Calculated properties

hexagonal Fe₄MnCoPt₂ (P6̄m2) (SL with (m, n) = (1, 1)) was studied in PBEsol (remark: doubtful), where its magnetic moment equals 1.3 Bohr magnetons per atom.

Ir3NiAu (P2/c) (2 + 2 superlattice) was studied in r2SCAN (remark: doubtful), where its magnetic moment equals 0.2 Bohr magnetons per atom.

Within vdW-DF2, tetragonal MnPd₂Pt₂Ni₃ (P4/nmm) (SL with (m, n) = (2, 2)) is found to have a magnetic moment of 0.8 Bohr magnetons per atom.

MnIrPt2 (P4/mmm) was studied in WC (remark: not the ground state), where its magnetic moment equals 0.9 Bohr magnetons per atom.

Within HSE06, monoclinic Na₂ZnFeF₆ (C2/m) (SL with (m, n) = (1, 1)) is found to have a magnetic moment of 0.4 Bohr magnetons per atom.

Mn2CoSn (F-43m) was studied in LDA (remark: doubtful), where its magnetic moment equals 0.8 Bohr magnetons per atom. In the lab, Mn2CoSn (F-43m) shows a saturation moment per atom of 0.745 μB (polycrystal, 5 K, SQUID).

tetragonal Zr₂FeZn (P4/mmm) was studied in PBEsol, where its magnetic moment equals 0.1 Bohr magnetons per atom.

Within HSE06, trigonal MnSeS (P3̄m1) (SL with (m, n) = (2, 2)) is found to have a magnetic moment of 1.0 Bohr magnetons per atom.

Within rSCAN, tetragonal TaNbMn₂Ni₄ (P4/mmm) (SL with (m, n) = (1, 1)) is found to have a magnetic moment of 0.7 Bohr magnetons per atom.

Within rev-vdW-DF2, a 2D sheet of iron(II) chloride (parallel bilayer, Cl-on-Fe stacking) is found to have a magnetic moment of 1.3 Bohr magnetons per atom.

rhombohedral KGdSe₂ (R3̄m) was studied in mBEEF, where its magnetic moment equals 1.8 Bohr magnetons per atom.

tetragonal Ti₄Fe₂IrRh (P4/mmm) (SL with (m, n) = (1, 1)) was studied in PBEsol+SOC, where its magnetic moment equals 0.2 Bohr magnetons per atom.